Crystal  Symmetry  Method  Volume per atom [Å^3/atom]  experimental value
Al8Zn3Mo4Si  P4/mmm, no. 123  r2SCAN  14.6  -
HfY2N3  P-3m1, no. 164  r2SCAN  13.4  -
Cu2BaO2  I4_1/amd, no. 141  r²SCAN+rVV10  16.2  volume = 16.48 Å³/atom (diffraction)
Cs2TeF6  Fm-3m, no. 225  r2SCAN  22.3  -
Sc3CsTe4  R-3m, no. 166  r²SCAN+rVV10  30.0  -
Y2RaSe4  Pnma, no. 62  r2SCAN  29.9  -
Lu4Ba3O9  R32, no. 155  r2SCAN  16.2  Lu4Ba3O9 (R3): volume = 16.24 Å³/atom (diffraction)
Al2Mn3B  P4_132, no. 213  r2SCAN  12.1  -
ScHo3Li4Te8  R-3m, no. 166  r²SCAN+rVV10  27.4  -
Ni3Y  R3m, no. 160  r2SCAN  14.1  Ni3Y (R-3m): volume = 14.57 Å³/atom (diffraction)
TlTaF6  R-3m  r2SCAN  16.9  -
EuMgHg10Se4S8  P1  r²SCAN+rVV10  26.0  -